Simulation summary

Pt$_{3}$PdS$_{3}$Te (space group Pm) | DFT-PBEsol | lowest zone-center optical phonon frequency (negative if imaginary) 27.33 cm⁻¹
BiKO$_{2}$ (space group R$\bar{3}$m) | DFT-PBE | calculated E$_{g}$ 0.95 eV
SnTiPbSrO$_{6}$ (space group Pmm2) | DFT (LDA) | a 5.557 angstrom | b-axis lattice constant 5.566 angstrom | cell parameter along the c axis 4.043 angstrom | volumetric mass density 7.401 g/cm³ | ⟨d$_{NN}$⟩ 2.046 angstrom | distance from strontium to the closest atom in its first coordination shell 2.638 angstrom
Pd3Co5Si8 (space group Cm) | DFT-PBE | average volume per atom 13.0 A^3/atom
GeSb$_{2}$Se$_{2}$Te$_{2}$, 2D slab | DFT (LDA) (remark: doubtful: the k-points may have missed a band edge, or a crossing of bands) | EA 5.19 eV
Ni$_{9}$Mo$_{2}$Ti (space group R3m), +1% axial strain in the [0001] direction | DFT (LDA) | density of states N(E) averaged over approximately E$_{F}$ ± 0.4 eV 0.854 states/eV per atom
GeBiSbTe4 (space group P2) | DFT (LDA) | formation energy -0.03 eV/atom
V$_{3}$GeN (space group Cmcm), at 5 GPa | DFT-r2SCAN | maximum first-shell Ge–neighbour separation r$_{max}$ 2.541 angstrom | ΔV/V -2.308 %
Sn$_{3}$SiO$_{8}$ (space group Cmmm), +3% axial strain in the [001] direction | DFT-PBE | electron effective mass 0.18 mₑ
ZrTaSi2 (space group Pmmm) | DFT-PBE | a 3.741 angstrom | b-axis lattice constant 3.806 angstrom | cell parameter along the c axis 4.762 angstrom | volumetric mass density 8.040 g/cm³ | ⟨d$_{NN}$⟩ 2.669 angstrom
Rb$_{2}$Cs$_{2}$Cl$_{3}$Br (space group P4mm), (100)-plane biaxial strain: +1.6% | B3LYP | calculated lowest direct bandgap 6.061 eV
Sc3GaH12 (space group R-3m) | SevenNet-0 (machine-learned potential) | average volume per atom 15.1 A^3/atom
MoTaAs$_{2}$I$_{2}$ (space group Cm), +2% axial strain in the [010] direction | PBE+D3(BJ) | strain energy per atom 3.421 meV per atom | σ$_{uniaxial}$ (tensile > 0) 2.445 GPa
SnZrPb$_{2}$Se$_{6}$ (space group Cm), under +0.75% shear between [100] and [010] | DFT-PBEsol | electron effective mass 0.51 mₑ
wurtzite CdSe (space group P63mc) | Stillinger-Weber (force field) | polycrystalline shear modulus in the Voigt-Reuss-Hill approximation 31.29 GPa | VRH-averaged elastic modulus E 78.57 GPa | second-order elastic constant C$_{11}$ 97.10 GPa | second-order elastic constant C$_{12}$ 33.84 GPa | second-order elastic constant C$_{13}$ 29.65 GPa | second-order elastic constant C$_{33}$ 101.3 GPa; vs measured: shear modulus = 15.3 GPa, Young's modulus = 50 GPa, C11 = 74 GPa (hexagonal, class 6mm), C12 = 46.09 GPa (single crystal, 298 K), C13 = 39.3 GPa (at room temperature, on a single crystal), C33 = 83.6 GPa (single crystal, 298 K)
Ge4SSeTe2 (space group No. 6), under 4.5 GPa | LDA+SOC | calculated E$_{g}$ 0.00 eV
MgB$_{2}$ (magnesium diboride) (space group P6/mmm), using the HoB$_{2}$ cell parameters | DFT-PBE | bulk modulus 63 GPa; vs measured: unstrained MgB2 (hexagonal MgB2 (AlB2 type), P6/mmm): bulk modulus = 155 GPa (powder, 300 K, synchrotron x-ray diffraction in diamond anvil cell)
AlGaNP (space group Pmm2), uniaxially strained by +1.5% along [100], zero transverse strain | PET-OMAD-S (machine-learned potential) | strain energy per atom 2.757 meV per atom | σ$_{uniaxial}$ (tensile > 0) 3.874 GPa
Ni$_{7}$Pd$_{2}$Fe$_{2}$Mn (space group Pmm2) | SevenNet-l3i5 (machine-learned potential) (remark: without LO-TO splitting) | highest phonon wavenumber at q = 0 (without LO–TO splitting) 274 cm⁻¹
half-Heusler PdScSb | DFT-PBEsol | average volume per atom 20.8 A^3/atom
TiO2(B) (space group C2/m), +0.75% biaxial strain in the (100) plane | rigid-ion Morse (force field) (remark: doubtful: it relaxed to a cell whose proportions differ from the given one's by over 8%) | strain energy per atom 0.870 meV per atom | mean biaxial stress (tension positive) 1.381 GPa
Ni$_{8}$YGdMg$_{2}$ (space group R3m) | PBE+U | total magnetic moment per atom 0.55 Bohr magnetons per atom
TiSn$_{2}$HfO$_{8}$ (space group C2/m) | SevenNet-l3i5 (machine-learned potential) | formation energy -2.45 eV/atom
TiSi2-type Al$_{2}$Ru, uniaxially strained by +2% along [100], zero transverse strain | PET-MAD-S 1.6 (machine-learned potential) (remark: without LO-TO splitting) | highest phonon wavenumber at q = 0 (without LO–TO splitting) 451 cm⁻¹